Sc<sub>3</sub>In<sub>4</sub>GaBAl<sub>3</sub>N<sub>12</sub> (P3, No. 143) was studied in r²SCAN+D3(BJ)-ATM, where its conduction-band effective mass equals 0.22 m_e.
Within LDA, V<sub>2</sub>TaTiC<sub>4</sub> (P2/c, No. 13) is found to have a DOS near E<sub>F</sub> (about ±0.4 eV) of 0.431 states/eV per atom.
Within PBE, epsilon-AuSn<sub>2</sub> is found to have an a-axis lattice constant of 7.048 Å, a lattice parameter b of 7.159 Å, a length of lattice vector c of 12.11 Å, a crystallographic density D<sub>x</sub> of 9.443 g/cc, an avg. NN distance r<sub>NN</sub> of 2.790 Å and a closest atom–atom distance of 2.787 Å. In the lab, it shows a = 6.898, b = 7.011, c = 11.773 Å (diffraction, on the paper's own axes) and a density of 10.07 g/cm³ (ε, orthorhombic).
A freestanding sheet of CaAsTe<sub>3</sub> (R-3, No. 148) (1 monolayer) was studied in PBE+D3(BJ), where its calculated band-gap energy equals 0.81 eV.
A magnesium substitutional on silicon (site 1 of 7) in ordered Sn<sub>0.125</sub>Si<sub>0.875</sub> (P3m1, No. 156) (substitution level 1/28) was studied in PBEsol, where its DOS near E<sub>F</sub> (about ±0.4 eV) equals 0.164 states/eV per atom.
Al<sub>3</sub>AsSb<sub>2</sub> (11-20) (P3m1, No. 156) (slab thickness = 4.2 Å) was studied in PBEsol, where its γ<sub>surf</sub> equals 0.54 J/m².
Within PBEsol, Ge3Sn2SiN8 (C2) is found to have a V/N of 12.1 Å3/atom.
Within PET-OMat-S (machine-learned potential), ordered Sc<sub>0.5</sub>In<sub>0.25</sub>Al<sub>0.25</sub>N (010) (C2/m, No. 12) (slab thickness = 4.8 Å) is found to have a γ<sub>surf</sub> of 2.16 J/m².
Within revPBE+D3, a neutral Te interstitial in BiSb3Se3Te3 (Cm) (30-atom cell, from the pure elements) is found to have an energy of formation of 1.94 eV.
Within HSE06, ordered Cs<sub>0.5</sub>Rb<sub>0.5</sub>H (11-20) (R-3m, No. 166) (slab thickness = 10.7 Å) is found to have a calculated smallest direct gap of 2.836 eV.
Within PBE, potassium hexahydridoplatinate (Fm-3m, No. 225) is found to have an a-axis lattice constant of 8.173 Å.
Within LDA, a neutral yttrium vacancy defect in B1 yttrium nitride (supercell size: 32 atoms, chemical potential limit: Y-rich) (remark: doubtful: it includes the strain energy of another functional's geometry) is found to have an energy of formation of 9.45 eV.
rock-salt LiCl (Fm-3m) was studied in LDA, where its calculated smallest direct gap equals 6.144 eV. In the lab, it shows a band gap of 9.4 eV (rock salt, mostly low-temperature values).
Within PBE, In4Al2As3N3 (Cm) is found to have a V/N of 19.9 Å3/atom.
A neutral B interstitial in ThSb2 (Cmme) (under +1.5% of biaxial strain in the (110) plane, 24-atom cell, Sb-rich) was studied in r²SCAN+rVV10 (remark: doubtful), where its energy of formation equals 1.48 eV.
Within PBE, TaWSi<sub>4</sub> (100) (C2/m, No. 12) (slab thickness = 8.0 Å) is found to have an E<sub>vac</sub> − E<sub>F</sub> of 4.38 eV.
A neutral cesium vacancy defect (site 2 of 2) in ordered Cs<sub>0.5</sub>Rb<sub>0.5</sub>Cl<sub>0.75</sub>Br<sub>0.25</sub> (Pmm2, No. 25) (in-plane biaxial strain of +0.8%, (100)-oriented ({110} in the tetragonal setting), supercell size 32 atoms, elemental reference states) was studied in MACE-MPA-0 (machine-learned potential), where its energy of formation equals 3.00 eV.
A neutral N vacancy (next to 3 Nb and 3 W) in Nb2WCN2 (P3m1) (24-atom cell) was studied in PBE, where its average outward breathing displacement of the defect's nearest neighbours equals 0.005 Å and its maximum displacement of a host atom from its unrelaxed position equals 0.019 Å.
silicon carbide (R-3m, No. 166) was studied in rev-vdW-DF2 (remark: doubtful: it includes the strain energy of another functional's geometry), where its formation energy from the elements equals 0.04 eV per atom. Experiment gives SiC (cubic, beta, F-43m) a formation enthalpy of -65.3 kJ/mol (298.15 K).
Ga<sub>2</sub>AlAs<sub>3</sub> (100) (Imm2, No. 44) (slab thickness = 6.1 Å) was studied in PBE, where its calculated smallest direct gap equals 0.848 eV.
ordered Al<sub>0.25</sub>Ga<sub>0.75</sub>Sb (P-43m, No. 215) was studied in PBE0 (remark: doubtful: it includes the strain energy of another functional's geometry), where its formation energy referenced to the F-43m phases of GaSb and AlSb equals 0.459 meV per atom.
Within PBE+U, a phosphorus substitutional on oxygen (site 3 of 4) in ordered Zr<sub>0.25</sub>Ti<sub>0.75</sub>O<sub>2</sub> (P2, No. 3) (substitution level 1/16) is found to have a net μ<sub>spin</sub> per cell of 1.001 μB and a maximum atom-resolved spin moment of 0.426 μB.
ordered Sn<sub>0.5</sub>Ge<sub>0.5</sub> (0001) (R-3m, No. 166) (H-passivated thin film, t = 21.5 Å) was studied in PBE (remark: doubtful: the gap is so narrow that the bands may be crossed or inverted), where its calculated smallest direct gap equals 0.055 eV.
Pb3SSeTe(11-20) (P3m1) (4.3 Å slab) was studied in HSE06@PBE, where its ionization energy equals 5.19 eV.